Calculated properties

[DFT (r2SCAN)] HfRhPdAg (Pmmm, #47): volume = 16.0 Å³/atom
[DFT (r2SCAN)] ScAlTe₂ (P6̄m2, #187), 2 + 2 superlattice: volume = 26.8 Å³/atom
[BLYP] ordered Mo₀.₅W₀.₅Al₅ (P321, #150), 2 + 2 superlattice: volume = 16.0 Å³/atom
[hybrid DFT (HSE06)] ordered In₂Se₀.₅S₀.₅ (R3m, #160), 1 + 1 superlattice: volume = 26.7 Å³/atom
[hybrid DFT (HSE06)] SrSbO₂Cl (P2₁/m, #11): volume = 21.6 Å³/atom
[BEEF-vdW] Ti₃Ag (Pm3̄n, #223): volume = 17.1 Å³/atom [observed: Ti3Ag (P4/mmm): volume 17.31 Å³/atom (diffraction)]
[DFT (PBEsol)] Mn2Rh2Co2AlGa (P-4m2), 1 + 1 superlattice: volume = 12.3 Å³/atom
[MACE-MPA-0 (machine-learned potential)] Cr₂NiB₂ (Immm, #71): volume = 8.7 Å³/atom
[DFT (PBEsol)] In2GaAlSb2As2 (Cm), 2 + 2 superlattice: volume = 28.4 Å³/atom
[DFT (r2SCAN)] V2SiGeO4 (R-3m), 1 + 1 superlattice: volume = 10.5 Å³/atom
[SCAN+rVV10] hexagonal Ni₃Sn: volume = 12.3 Å³/atom [observed: volume 12.89 Å³/atom (diffraction)]
[DFT (PBEsol)] Fe₃Ir (P6₃/mmc, #194): volume = 10.9 Å³/atom
[HSEsol] CaIrO3 (Cmcm): volume = 11.0 Å³/atom [observed: volume 11.30 Å³/atom (100 K, diffraction)]
[r2SCAN+rVV10] Mo₄IrRhCo₂ (P4/nmm, #129), 2 + 2 superlattice: volume = 13.6 Å³/atom
[DFT (PBEsol)] NbAs2 (C2/m): volume = 17.7 Å³/atom [observed: volume 18.01 Å³/atom (295 K, diffraction)]
[DFT (r2SCAN)] Ba₂Ag₂BiSb (P6̄m2, #187), 1 + 1 superlattice: volume = 32.7 Å³/atom
[PET-OMAD-S (machine-learned potential)] MoN2 (P-6m2): volume = 9.3 Å³/atom
[MACE-MPA-0 (machine-learned potential)] MgAsP (I2₁2₁2₁, #24), 1 + 1 superlattice: volume = 22.7 Å³/atom
[DFT (r2SCAN)] ordered Ba₀.₅Sr₀.₅Pb₂ (P2/m, #10), 1 + 1 superlattice: volume = 36.5 Å³/atom
[hybrid DFT (HSE06)] Fe2C (Pnnm) (remark: doubtful): volume = 9.8 Å³/atom
[hybrid DFT (HSE06)] Ir2Sn2SeS (Pc), 2 + 2 superlattice: volume = 19.3 Å³/atom
[PET-OMat-S (machine-learned potential)] FeMoCoPt (P4/nmm), 1 + 1 superlattice: volume = 13.4 Å³/atom
[DFT (PBEsol)] MnB2 (P6/mmm) (remark: not the ground state): volume = 7.3 Å³/atom [observed: volume 7.93 Å³/atom (diffraction)]
[PET-MAD-S 1.6+D3(BJ) (machine-learned potential)] Cs2HfF4Br2 (C2/m) (remark: doubtful: it relaxed to a cell whose proportions differ from the given one's by over 8%): volume = 26.2 Å³/atom